Computed values

AgGaO2 (#33) by PET-MAD-S 1.6 (machine-learned potential) → volume 14 Å³/atom; vs measured: volume 13.59 Å³/atom (293 K, diffraction)